vanadium oxide (V2O3) (C2/c) by HSE06 → theoretical minimum direct band gap 2.15 eV, mass density 4.95 g/cc, decomposition energy (negative if stable) 7 meV per atom [expt.: band gap 0.6 eV (at an unstated temperature); V2O3 (R-3c): density 4.84 g/cm³]
As4BeHgSi2 (I-4) by r2SCAN+rVV10 → theoretical minimum direct band gap 1.49 eV